Computed values

With PET-OMat-S (machine-learned potential), we obtain for W₄V₉ (R3̄m) a heat of formation of -0.01 eV/atom.
As measured, N2 (Pa-3) has an optical gap of 8.5 eV (film, 6 K, VUV absorption). Calculations on N (C222₁) (at 1.5 GPa) with LDA yield a calculated energy gap of 6.27 eV.
Calculations on Al₂SSe₂ (Cc) (on the lattice of Ga2SSe2) with HSE06 yield a calculated energy gap of 3.69 eV.
With PET-MAD-S 1.6 (machine-learned potential), we obtain for Rb₂GeBr₄ (I4/mmm) (on the lattice of Cs2GeBr4) a polycrystalline shear modulus in the Voigt-Reuss-Hill approximation of 7.38 GPa, a Young's modulus (Voigt–Reuss–Hill average) of 18.34 GPa, a C11 of 34.47 GPa, a C12 of 4.22 GPa, a C13 of 4.04 GPa and a C33 of 18.01 GPa.
Calculations on BiS₂ (C2/m) (-0.8% uniaxial strain along [001]) with rev-vdW-DF2 yield a harmonic mean of the directional hole effective masses of 0.320 m0, an E_strain of 0.268 meV/atom and a tension-positive uniaxial stress of -0.369 GPa.
With PET-OMat-S (machine-learned potential), we obtain for Zn₂IrMgO₆ (R3) (at 5 GPa) a volume per atom of 10.6 Å³/atom.
Calculations on VInCd₂As₄ (I4̄) (+1.5% biaxial strain in the (001) plane, other dimensions held) with PET-OMat-S (machine-learned potential) yield an E_strain of 4.096 meV/atom and an average of the two in-plane principal stresses (tension taken as positive) of 1.523 GPa.
With SevenNet-0+D3(BJ) (machine-learned potential), we obtain for C₈H₁₀INO (P1̄) a heat of formation of -0.31 eV/atom.